- Be1 Cu2 O4 Si1 (Pc): r2SCAN volume per atom 9.7 Å3/atom
- Ag5 Ca1 (F-43m): PBEsol volume per atom 19.2 Å3/atom
- V2GaN (P63/mmc): r2SCAN volume per atom 11.7 Å3/atom
- CsF<sub>3</sub> (cesium trifluoride) (R-3m): r2SCAN volume per atom 19.3 Å3/atom
- BeF2 (Cmc21): r2SCAN+rVV10 volume per atom 10.1 Å3/atom [lab value: BeF2 (P6222): volume 12.43 Å³/atom (diffraction)]
- B2 Cr1 O6 V1 (R-3): r2SCAN+U volume per atom 8.8 Å3/atom
- Au1 Ba2 Bi1 (Fm-3m): r2SCAN+rVV10 volume per atom 35.5 Å3/atom
- CaGdCoNi3 (R3m): r2SCAN volume per atom 15.4 Å3/atom
- In2WN4 (Fd-3m): r2SCAN+rVV10 volume per atom 12.7 Å3/atom
- Be5 N6 Si2 (Pmma): HSE06 volume per atom 7.6 Å3/atom
- Ag1 Ga1 Hg1 Se3 (C222<sub>1</sub>): r2SCAN+rVV10 volume per atom 25.3 Å3/atom
- Sn(BF4)2 (I4/m): HSE06+D3 volume per atom 15.7 Å3/atom
- Al2 Ba10 Mg2 O30 Ru1 Ta2 W3 (Immm): r2SCAN+U volume per atom 13.1 Å3/atom
- Ca2MgMoH6 (Fm-3m): r2SCAN volume per atom 10.5 Å3/atom
- P4 Sm3 Th1 (Cmmm): r2SCAN volume per atom 24.7 Å3/atom
- Fe1 K1 O4 Pt1 (P2/c): r2SCAN+U volume per atom 14.7 Å3/atom
- B1 C1 V2 (Cmcm): r2SCAN volume per atom 9.1 Å3/atom
- N2 Nb1 Sc1 (I4<sub>1</sub>/amd): r2SCAN volume per atom 10.9 Å3/atom
- Nb1 O6 Ti1 V1 (C2/m): r2SCAN volume per atom 12.4 Å3/atom
- As1 Sb1 Zn2 (P2<sub>1</sub>2<sub>1</sub>2<sub>1</sub>): r2SCAN+rVV10 volume per atom 21.6 Å3/atom
- Au3 Rb2 (Immm): r2SCAN volume per atom 29.2 Å3/atom [lab value: volume 28.51 Å³/atom (diffraction)]
- Ca2TiNbO6 (R-3): r2SCAN+rVV10 volume per atom 11.7 Å3/atom
- Ga2Al4S9 (Cc): r2SCAN volume per atom 21.9 Å3/atom
- VGe (P213): r2SCAN volume per atom 14.2 Å3/atom
- Pt7I2Br12 (Cmce): r2SCAN volume per atom 32.2 Å3/atom
- N6 Zr5 (C2/m): r2SCAN volume per atom 12.9 Å3/atom
- Ge1 O6 Zn4 (R3): HSE06 volume per atom 13.1 Å3/atom
- TiAs2Se2 (R-3m): rev-vdW-DF2 volume per atom 22.0 Å3/atom
- Be1 Cd2 S4 Zn1 (I-4): r2SCAN+rVV10 volume per atom 20.4 Å3/atom
- Ca1 Hf3 S6 (C2/m): r2SCAN+rVV10 volume per atom 22.1 Å3/atom
- Ga1 In1 Pb2 (P4/nmm): r2SCAN volume per atom 27.4 Å3/atom
- S2 Sn1 Sr1 (Pm): r2SCAN+rVV10 volume per atom 25.2 Å3/atom